Crystal  Symmetry  System  expt.  Functional  Remark  Volume [Å³ per atom]
CaSb  P63/mmc, #194  ε_biax = +4.5% in the (0001) plane  -  r2SCAN  doubtful: the k-mesh, or the interpolation on it, may be too coarse  34.6
Ga7P2As2Sb3  R3m, #160  -  -  r2SCAN  -  24.6
B2 IrAl  Pm-3m  +1% uniaxial strain along [110]  -  PBEsol  -  13.4
IrRu3Ge4  R3, #146  -  -  PET-OMat-S (machine-learned potential)  -  14.8
Mn6WFe  Amm2, #38  -  -  PBEsol  doubtful  11.3
CdSnBe2Te4  C2, #5  -  -  PET-MAD-S 1.6 (machine-learned potential)  -  28.9
YIr2In  P63/mmc  -  -  r2SCAN  -  19.8
ordered Hf0.75Zr0.25Se0.75Te1.25  P3m1, #156  at p = 1 GPa  -  HSE06+D3(BJ)  -  25.6
Ti3Mo4  I4/mmm  -  -  r2SCAN  -  16.0
Lu2ZrTaN4  P2/m, #10  -  -  SevenNet-0 (machine-learned potential)  -  12.2
C15 UOs2  -  -  volume = 17.68 Å³/atom (diffraction)  PET-OMat-S (machine-learned potential)  -  17.9
Ca2AlCrF10  P-1, #2  at p = 6 GPa  -  PBEsol  -  11.6
LuScMn4C4  F222, #22  ε_biax = +3.6% in the (001) plane  -  PBEsol  -  11.0
YZrNO2  I212121  at 8 GPa  -  r2SCAN  -  12.8
Ba2Ag2ZnO2Te2  I4/mmm  -  -  r2SCAN  -  22.3
Mn6O  P-31m, #162  -  -  vdW-DF-cx  -  9.9